SCAN gives CsCdAlP2 (C2/m) (remark: doubtful: it includes the strain energy of another functional's geometry) an E_form of -0.5 eV atom⁻¹.

RPA@r2SCAN predicts that SbBPAs (No. 160) has an E_form of 0.0 eV atom⁻¹.

rSCAN gives ZrW4Se10 (P-3m1) (remark: doubtful: it includes the strain energy of another functional's geometry) an E_form of -0.5 eV atom⁻¹.

r²SCAN predicts that In3AlP2Sb2 (No. 38) has an E_form of -0.3 eV atom⁻¹.

LDA predicts that Cd2Pb2S2SeTe (No. 38) (remark: doubtful: it includes the strain energy of another functional's geometry) has an E_form of -0.4 eV atom⁻¹.

HSE predicts that W2Co3Cu (No. 166) has an E_form of 0.1 eV atom⁻¹.

In experiments on TaCr2 (Fd-3m), the formation enthalpy is -26.99 kJ/mol (298 K, heat capacity combined with earlier thermochemical measurements). r²SCAN gives hexagonal Laves phase TaCr2 an E_form of 0.1 eV atom⁻¹.

In the lab, TlHO (phase not stated) shows a formation enthalpy of -238.9 kJ/mol (298 K). LDA gives TlHO (No. 2) (remark: doubtful: it relaxed to a cell whose proportions differ from the given one's by over 8%) an E_form of -0.5 eV atom⁻¹.

PET-MAD-S 1.6 (machine-learned potential) gives Sn3ZnSe4 (No. 166) an E_form of -0.4 eV atom⁻¹.

LDA gives IrTl2SbO8 (No. 65) (remark: doubtful: it includes the strain energy of another functional's geometry) an E_form of -1.1 eV atom⁻¹.

GGA-PBEsol gives TiMoNiAl5 (No. 3) an E_form of -0.3 eV atom⁻¹.

r²SCAN predicts that Ni8Sn3 (No. 12) has an E_form of -0.1 eV atom⁻¹.

r2SCAN+rVV10 gives Pb2Hg2SSe3 (R3m) an E_form of -0.3 eV atom⁻¹.

MS-B86bl predicts that Pd5Co2Sn (No. 139) (remark: doubtful: it includes the strain energy of another functional's geometry) has an E_form of -0.2 eV atom⁻¹.

GGA-PBEsol predicts that NiAu5Ag2 (No. 139) has an E_form of 0.0 eV atom⁻¹.

HSE predicts that Li2MgCl4 (Cmmm) has an E_form of -2.0 eV atom⁻¹.

SevenNet-l3i5 (machine-learned potential) predicts that CuFeCl3I (P1) (remark: not the ground state) has an E_form of -0.7 eV atom⁻¹.

HSE gives Ca2NiCu3Ga4 (No. 115) (remark: doubtful: it includes the strain energy of another functional's geometry) an E_form of -0.3 eV atom⁻¹.

r²SCAN gives Li3PdGa2Al3 (P-62m) an E_form of -0.4 eV atom⁻¹.

HSE predicts that Ta2VSiC4 (P3m1) (remark: doubtful: it includes the strain energy of another functional's geometry) has an E_form of 0.0 eV atom⁻¹.

WC gives MgNb2C (No. 160) an E_form of -0.3 eV atom⁻¹.

HSE predicts that La2Co2PbGe3Si2 (Cm) (remark: doubtful: it includes the strain energy of another functional's geometry) has an E_form of -0.4 eV atom⁻¹.

rev-vdW-DF2 gives SrMgSCl2 (No. 10) an E_form of -2.1 eV atom⁻¹.

r²SCAN predicts that Nb5Cr4 (No. 139) has an E_form of 0.2 eV atom⁻¹.